Simulation summary

Co$_{3}$TeO$_{6}$ (R3) / r2SCAN (remark: not the ground state) / magnetic moment per atom: 0.90 Bohr magnetons per atom
MnFeCo3Ni3 (P4mm), on the lattice of MnFePd3Ni3 / WC / magnetic moment per atom: 1.70 Bohr magnetons per atom
LaCo$_{5}$ (Cccm), -1.2% strain applied along the [010] axis / LDA (remark: doubtful) / magnetic moment per atom: 0.95 Bohr magnetons per atom; vs measured: unstrained LaCo5 (P6/mmm): saturation moment per atom = 1.41 μB (4.2 K, magnetization)
LaMnCu (Imma) / PBE (remark: not the ground state) / magnetic moment per atom: 0.89 Bohr magnetons per atom